DFT results

compound & space group & case & measured & functional & remark & result \\
\hline
Al3B2As5 & Imm2 & - & - & HSE06 & - & average volume per atom 18.9 Å^3/atom \\
PdAuIn2 & P-3m1 & (0001)-plane biaxial strain: -3% & - & PBEsol & - & computed bandgap energy 0.00 eV \\
BaZnBO3F & P-6 & (11-20)-plane biaxial strain: +2% & unstrained BaZnBO3F (P-6): optical gap = 5.56 eV (UV cut-off) & HSE06 & - & computed bandgap energy 5.33 eV \\
BaZn4La & F-43m & - & - & HSE12 & - & computed bandgap energy 0.00 eV \\
Ge7S3Se4 & R3m & - & - & PBEsol & - & average volume per atom 20.8 Å^3/atom \\
Tl2HfBr6 & C2/m & - & - & LDA & - & computed minimum direct band gap 2.805 eV \\
SrCu & R-3m & - & - & SevenNet-l3i5 (machine-learned potential) & - & average volume per atom 31.4 Å^3/atom \\
HfZr2TiN4 & Pmm2 & - & - & rev-vdW-DF2 & doubtful: it includes the strain energy of another functional's geometry & formation enthalpy -1.93 eV/atom \\
MgY2O4 & Imma & - & - & HSE06 & - & Debye temperature from elastic constants 422.7 K \\
N & Immm & at 4.5 GPa & N2 (Pa-3): optical gap = 8.5 eV (film, 6 K, VUV absorption) & HSE06+D3(BJ) & - & computed bandgap energy 8.37 eV \\
VGa & Cmcm & (001)-plane biaxial strain: +0.75% & - & CHGNet 0.3.0 (machine-learned potential) & - & E_strain 0.458 meV atom⁻¹; ⟨σ_∥⟩ (tension positive) 0.806 GPa \\
Zr2Ni2Sn & Cmmm & (010)-plane biaxial strain: -0.75% & - & PBEsol+DMFT & - & largest local d moment surviving at long times in the paramagnet 0.041 Bohr magnetons; largest instantaneous d-shell magnetic moment 1.036 Bohr magnetons; mass enhancement m*/m 1.092 \\
MgLa2HfO6 & R-3 & - & - & PET-OMAD-S (machine-learned potential) & - & bulk modulus K 114 GPa \\
RbSrTlCl6 & P312 & - & - & HSE06 & - & computed bandgap energy 3.83 eV \\
CaPd2PSi & I4mm & - & - & HSE06 & - & computed bandgap energy 0.00 eV \\
cubic ZrN & - & (110)-plane biaxial strain: -0.8% & unstrained ZrN (Fm-3m): electron–phonon coupling constant = 0.6266 (by McMillan's formula) & r2SCAN & - & electron-phonon interaction constant lambda 0.820; electronic mean free path ℓ at 300 K 4.978 nm \\
Zr3C & C2/m & - & - & MACE-MPA-0 (machine-learned potential) & - & average volume per atom 19.0 Å^3/atom \\
AuOCl & P-1 & - & AuOCl (R-3): volume = 18.98 Å³/atom (diffraction) & r²SCAN+D3(BJ) & - & average volume per atom 18.3 Å^3/atom \\
MgZnTe2 & R3m & - & - & LDA & - & computed minimum direct band gap 1.156 eV \\
KLiMg2As2 & P4mm & - & - & PET-OMAD-S (machine-learned potential) & - & min. optical phonon freq. at Γ (imag. as negative) 36.17 1/cm \\
GaSi5 & P-6m2 & - & - & RPA@r²SCAN & - & formation enthalpy 0.61 eV/atom \\
MgCd3S3Se & P3m1 & at 4 GPa & - & PET-MAD-S 1.6 (machine-learned potential) & - & average volume per atom 24.0 Å^3/atom \\
Ga5AlP6 & P3m1 & - & - & GFN1-xTB (tight binding) & - & average volume per atom 22.3 Å^3/atom \\
SrAu2In & R-3m & - & - & r2SCAN & - & average volume per atom 25.3 Å^3/atom \\
NbRu2Fe & I4/mmm & - & - & LDA & - & net magnetization 1.09 μ_B/atom \\
Au2InBS4 & I-4 & - & - & rSCAN & - & computed bandgap energy 0.39 eV \\
chalcopyrite ZnSnAs2 & - & - & - & vdW-DF2 & - & min. optical phonon freq. at Γ (imag. as negative) 54.38 1/cm \\
ScAlN2 & C2/m & uniaxial strain ε = +1% along [100] & - & r2SCAN & - & average volume per atom 10.0 Å^3/atom \\
orthorhombic SiS2 & - & - & - & HSE06+D3 & doubtful: the k-points may have missed a band edge, or a crossing of bands & computed bandgap energy 4.06 eV \\
Li2Al2SeS3 & C2 & - & - & MACE-MPA-0 (machine-learned potential) & - & average volume per atom 21.0 Å^3/atom \\
CsAlSi & P6_3/mmc & - & - & PET-OMAD-S (machine-learned potential) & - & formation enthalpy 0.02 eV/atom \\
AuZn2Al & I-4m2 & - & - & PET-OMat-S (machine-learned potential) & - & min. optical phonon freq. at Γ (imag. as negative) 95.04 1/cm \\